Simulation summary

Calculations on perovskite potassium zinc fluoride (-1.5% uniaxial strain along [001]) with PET-OMat-S (machine-learned potential) yield an energy relative to the unstrained cell of 0.988 meV/atom and a uniaxial stress, positive in tension of -1.499 GPa.
Calculations on Mg₃Hg₂ZnSe₆ (magnesium mercury zinc selenide) (P3m1, no. 156) with rVV10+SOC yield a volume of 28 Å³/atom.
With vdW-DF-cx, we obtain for Cs2PbGeI6 (Fm-3m) (+3% biaxial strain in the (001) plane, other dimensions held) a hole mass (harmonic mean over directions) of 0.091 m_e.
With PET-OMat-S (machine-learned potential), we obtain for rock-salt AgCl (Fm-3m) (remark: without LO-TO splitting) a highest zone-center phonon frequency of 95 cm-1. Measurements on AgCl (Fm-3m) find a highest zone-centre phonon of 105 cm⁻¹ (290 K, far-infrared reflection).
With LDA, we obtain for ZnCdSSe (P3m1, no. 156) (-1.5% biaxial strain in the (0001) plane) (remark: without LO-TO splitting) a highest zone-center phonon frequency of 295 cm-1.
With B3LYP, we obtain for tetradymite-type Sb₂SeTe₂ (+0.75% uniaxial strain along [11-20]) (remark: doubtful: the step to a band edge, which was taken from another method's bands, may not hold here) a theoretical band gap of 0.0 eV. Experimentally, unstrained Sb2SeTe2 (R-3m) has a band gap of 0.34 eV (296 K, optical transmission).
Calculations on Al₄PN₃ (Cm, no. 8) with MACE-MPA-0 (machine-learned potential) (remark: without LO-TO splitting) yield a highest zone-center phonon frequency of 639 cm-1.
Calculations on KBiNb₂O₆ (potassium bismuth niobium oxide) (P4/mmm, no. 123) (at 10 GPa) with SCAN yield a theoretical band gap of 0.0 eV.
Calculations on Mg2Cd2S3Se (Cmmm) (+2% biaxial strain in the (010) plane) with PBEsol+D3(BJ) (remark: without LO-TO splitting) yield a highest zone-center phonon frequency of 296 cm-1.
Calculations on WSiC₂ (Cm, no. 8) (-1.6% biaxial strain in the (001) plane) with PBE yield a density of states within about 0.4 eV of the Fermi level of 0.331 states/eV per atom.
With PBE0@PBE, we obtain for magnesium sulfide (P6₃mc, no. 186) a theoretical smallest direct gap of 5.090 eV.
With GW (G0W0 from PBE), we obtain for ScZn2Se3F (P-6m2) (at 8 GPa) a theoretical band gap of 2.0 eV.